Calculated properties

compound	space group	system	functional	remark	result	observed
MnFe3	Cmmm	(010) surface, 3.9 Å film	PBEsol	doubtful	magnetic moment 1.7 μB per atom	-
wurtzite GaP	P63mc	-	PBE	-	lattice constant a 3.881 Å; lattice constant c 6.396 Å	GaP (P63mc): a = 3.842, c = 6.335 Å (nanostructure, synchrotron X-ray diffraction)
B2 cesium bromide	-	(110) surface, 15.0 Å film	PET-OMAD-S+D3(BJ) (machine-learned potential)	-	surface energy 0.3 J/m²	-
Fe3InC	Pm-3m	-	RPBE	-	magnetic moment 0.7 μB per atom	-
ordered W<sub>0.5</sub>Mo<sub>0.5</sub>STe	P-6m2, No. 187	neutral V<sub>Te</sub>, 24-atom cell, from the pure elements	MACE-MPA-0+D3(BJ) (machine-learned potential)	-	formation energy 1.7 eV	-
C<sub>6</sub>Si<sub>5</sub>Sn	R3, No. 146	neutral V<sub>Si</sub> (site 3 of 3), 24-atom cell, from the pure elements	SevenNet-0 (machine-learned potential)	-	formation energy 8.0 eV	-
S<sub>6</sub>Sn<sub>2</sub>Ti	C2/m, No. 12	two-dimensional crystal, 2 layers	MACE-MPA-0+D3(BJ) (machine-learned potential)	-	cleavage energy 0.5 J/m²	-
ordered Ba<sub>0.5</sub>Sr<sub>0.5</sub>TiO<sub>3</sub>	Imm2, No. 44	Zr<sub>Ti</sub>, 1 in 8	PBE	-	lattice constant a 5.705 Å; lattice constant b 8.031 Å; lattice constant c 5.730 Å; mean distance from the doped site to its 6 nearest neighbours 2.093 Å; change in volume per atom 2.228 %	-
PdPt<sub>3</sub>Si<sub>4</sub>	Pm, No. 6	Ni<sub>Pt</sub> (site 3 of 3), under +1% of biaxial strain in the (010) plane (on the ordered crystal's own axes), 16.7% Ni	PBEsol	-	lattice constant a 5.631 Å; lattice constant b 3.458 Å; lattice constant c 6.018 Å; mean distance from the doped site to its 10 nearest neighbours 2.600 Å; change in volume per atom -1.862 %	-
ε-iron	-	(10-11) surface, 11.2 Å film	PBE	doubtful	density of states within about 0.2 eV of the Fermi level 1.587 states/eV per atom	-
molybdenum (Mo)	-	(110) surface, 11.2 Å film	PBEsol	-	density of states within about 0.2 eV of the Fermi level 0.837 states/eV per atom	-
ordered Ta<sub>0.5</sub>Nb<sub>0.5</sub>P	P-6m2, No. 187	-	PBE	-	bulk modulus 194 GPa	-
3R-MoSSe	-	two-dimensional crystal, 4 layers	PBE+D3(BJ)	-	mean distance to the nearest neighbour 2.445 Å; height between the outermost atoms 21.73 Å; mean spacing of the layers 6.163 Å	-
elemental silver (Ag)	-	-	optB88-vdW	-	density of states within about 0.4 eV of the Fermi level 0.268 states/eV per atom; Drude plasma energy (mean over directions) 9.421 eV; resistivity times mean free path, ρλ (mean over directions) 8.316 10⁻¹⁶ Ω m²	plasma energy 8.9 eV (Drude fit to optical data)
ordered In<sub>0.75</sub>Ga<sub>0.25</sub>P<sub>0.5</sub>As<sub>0.5</sub>	Cm, No. 8	-	PBEsol	-	shortest distance between two atoms 2.377 Å	-
strontium aluminum tantalate (Sr<sub>2</sub>AlTaO<sub>6</sub>)	P4/mmm, No. 123	-	r2SCAN	-	volume 12 Å³ per atom	-
Co<sub>6</sub>Ge<sub>6</sub>Ti	P6/mmm, No. 191	(10-11) surface, 7.6 Å film	PBE	-	density of states within about 0.2 eV of the Fermi level 0.824 states/eV per atom	-
CaHgOS	P6<sub>3</sub>mc, No. 186	F<sub>O</sub>, under +1.6% of biaxial strain in the (0001) plane (on the ordered crystal's own axes), 25% F	LDA	doubtful	net spin moment of the cell 0.176 μB; largest spin moment on one atom 0.040 μB	-
aluminum nitride (AlN)	-	C<sub>N</sub>, 1 in 18	PBE	-	net spin moment of the cell 1 μB; largest spin moment on one atom 0.175 μB	-
aluminum antimonide (AlSb)	-	(110) surface, 19.6 Å film	HSE06@PBE	-	ionization energy 5.1 eV	ionisation energy 5.22 eV ((110) face)
CoNiSi<sub>4</sub>	C2/m, No. 12	(110) surface, 10.8 Å film	PBE+rVV10L	doubtful: it includes the strain energy of another functional's geometry	surface energy 2.0 J/m²	-
hexagonal nickel antimonide	-	-	PBE	-	lattice constant a 3.974 Å; lattice constant c 5.164 Å	a = 3.942, c = 5.155 Å (NiAs type)
zinc(II) oxide (ZnO)	-	(10-10) thin film, about 14 Å thick, with Cd for the outermost Zn	HSE06@PBE	-	ionization energy 6.5 eV	-
CSeY<sub>2</sub>	R-3m, No. 166	-	MACE-MPA-0 (machine-learned potential)	-	volume 20 Å³ per atom	-